Computed values

As measured, Mg0.5Zn0.5O (alloy, P63mc) has a band gap of 4.5 eV (film).
Q: What does rSCAN give for trigonal ordered Mg0.5Zn0.5O (space group #156) (+1.5% uniaxial deformation along [11-20])?
A: The computed band gap is 2.3 eV.

Task: estimate the DFT (r2SCAN) result for hexagonal CuGdO2 (space group #194).
Answer: volume 16 Å³ per atom

Task: estimate the Stillinger-Weber (force field) result for rhombohedral Cd5Hg2Te7 (space group #160) (-1.5% (0001) biaxial strain).
Answer: volume 33 Å³ per atom

Task: estimate the SevenNet-l3i5 (machine-learned potential) result for monoclinic ordered GeS0.25Se0.5Te0.25 (space group #10).
Answer: lowest optical phonon at the zone centre (negative if imaginary) -122.6 cm⁻¹

Task: estimate the PET-OMAD-S (machine-learned potential) result for tetragonal Ba2O7PbSn2 (space group #139) (under 10 GPa pressure).
Answer: volume 14 Å³ per atom

Q: What does hybrid DFT (HSE06) give for rhombohedral Al6InP7 (space group #160) (uniaxial ε_[11-20] = +2%, ε⊥ = 0)?
A: The computed band gap is 1.7 eV.

Q: What does DFT-PBEsol give for Al5N2P2Sb (space group I-4m2)?
A: The volume is 17 Å³ per atom.

Task: estimate the SOGGA result for Cs2MgSi (space group Cmcm).
Answer: bulk modulus 13 GPa

Q: What does HISS give for cubic AlK2O6Ta (space group #225) (-4.5% uniaxial deformation along [001])?
A: The density of states within about 0.2 eV of the Fermi level is 0.438 states/eV per atom, the energy relative to the unstrained cell is 23.25 meV/atom and the uniaxial stress, positive in tension is -15.54 GPa.

Measurements on unstrained Sr2FeNbO6 (cubic double perovskite, Fm-3m) find a band gap of 2.06 eV.
Task: estimate the HISS result for monoclinic strontium iron niobate (Sr2FeNbO6) (space group #12) (+1.2% uniaxial deformation along [010]) (remark: not the ground state).
Answer: computed band gap 3.7 eV

Task: estimate the DFT-PBEsol result for MoZn4Cd2 (space group I4/mmm).
Answer: computed band gap 0.0 eV

As measured, ScP (Fm-3m) has a formation enthalpy of -343 kJ/mol, or -1.78 eV/atom (298 K, Knudsen effusion at 1767-2209 K).
Q: What does DFT (r2SCAN) give for hexagonal scandium phosphide (ScP) (space group #187)?
A: The formation energy is -1.4 eV per atom.